Task: estimate the DFT (LDA) result for tetragonal MoCa<sub>2</sub>SeO<sub>8</sub> (#82) (superlattice with 1/1 periodicity) (remark: doubtful: it includes the strain energy of another functional's geometry).
Answer: E<sub>form</sub> -2.42 eV/atom

Q: What does hybrid DFT (HSE06) give for orthorhombic Hf-Ni-Ag-Hg compound Hf<sub>2</sub>Ni<sub>8</sub>AgHg (#31) (superlattice with 2/2 periodicity)?
A: The average DOS within approximately ±0.4 eV of the Fermi level is 0.452 states/eV per atom.

Q: What does HISS give for Li2MnBr2Cl2 (Cmmm) (1 + 1 superlattice)?
A: The magnetic moment per atom is 0.71 Bohr magnetons per atom.

Task: estimate the MS-B86bl result for orthorhombic GaPdNiSrSi (#28) (superlattice with 2/2 periodicity).
Answer: average DOS within approximately ±0.4 eV of the Fermi level 0.589 states/eV per atom

Q: What does DFT (PBEsol) give for ZrTiTe2 (P-6m2) (4 + 4 superlattice)?
A: The calculated bandgap is 0.00 eV.

Task: estimate the DFT (LDA) result for rhombohedral Sc-Os-Ru-Co compound Sc<sub>4</sub>Os<sub>3</sub>Ru<sub>3</sub>Co<sub>2</sub> (#166) (superlattice with 1/1 periodicity).
Answer: average DOS within approximately ±0.4 eV of the Fermi level 1.090 states/eV per atom, spin polarisation in the vicinity of the Fermi level -3.15 % and largest single-site spin moment (m<sub>max</sub>) 0.122 μ_B

Q: What does hybrid DFT (HSE06) give for ScAlO3 (Pm-3m)?
A: The calculated bandgap is 2.85 eV.

Task: estimate the DFT (PBEsol) result for D022 TaAl3 (I4/mmm).
Answer: cell volume per atom 15.6 Å³/atom
Experiment gives it a volume of 15.75 Å³/atom (293 K, diffraction).

Q: What does BEEF-vdW give for orthorhombic Ca-Pd-Al compound CaPd<sub>2</sub>Al (#59)?
A: The average DOS within approximately ±0.4 eV of the Fermi level is 0.382 states/eV per atom.

Q: What does hybrid DFT (HSE06) give for hexagonal Nb<sub>2</sub>Hf<sub>2</sub>C<sub>2</sub>SeS (#187) (superlattice with 1/1 periodicity)?
A: The average DOS within approximately ±0.4 eV of the Fermi level is 0.283 states/eV per atom.

Q: What does OFR2 give for rhombohedral Ti-Zn-Rh compound Ti<sub>2</sub>Zn<sub>3</sub>Rh<sub>3</sub> (#166) (superlattice with 2/2 periodicity)?
A: The average DOS within approximately ±0.4 eV of the Fermi level is 0.607 states/eV per atom.

Q: What does DFT (PBEsol) give for tetragonal Ti-Cr-Mo-Co compound Ti<sub>4</sub>CrMoCo<sub>2</sub> (#123) (superlattice with 1/1 periodicity)?
A: The average DOS within approximately ±0.4 eV of the Fermi level is 0.978 states/eV per atom, the spin polarisation in the vicinity of the Fermi level is -1.18 % and the largest single-site spin moment (m<sub>max</sub>) is 0.256 μ_B.

Q: What does DFT (r2SCAN) give for orthorhombic scandium cobalt carbide (ScCoC<sub>2</sub>) (#38)?
A: The calculated bandgap is 0.00 eV.

Q: What does MACE-MPA-0 (machine-learned potential) give for tetragonal Ti-Nb-Cu-Al compound TiNbCu<sub>4</sub>Al<sub>2</sub> (#123) (superlattice with 1/1 periodicity)?
A: The cell volume per atom is 13.8 Å³/atom.

Q: What does DFT (r2SCAN) give for MgCd2Al (Cmcm) (remark: doubtful: it includes the strain energy of another functional's geometry)?
A: The E<sub>form</sub> is 0.04 eV/atom.

Task: estimate the DFT (PBEsol) result for D03 GaFe<sub>3</sub> (#225).
Answer: average DOS within approximately ±0.4 eV of the Fermi level 0.992 states/eV per atom, spin polarisation in the vicinity of the Fermi level -24.51 % and largest single-site spin moment (m<sub>max</sub>) 2.412 μ_B
Measurements on it find an ordered moment of 2.18 μB (for Fe, 298 K, site D).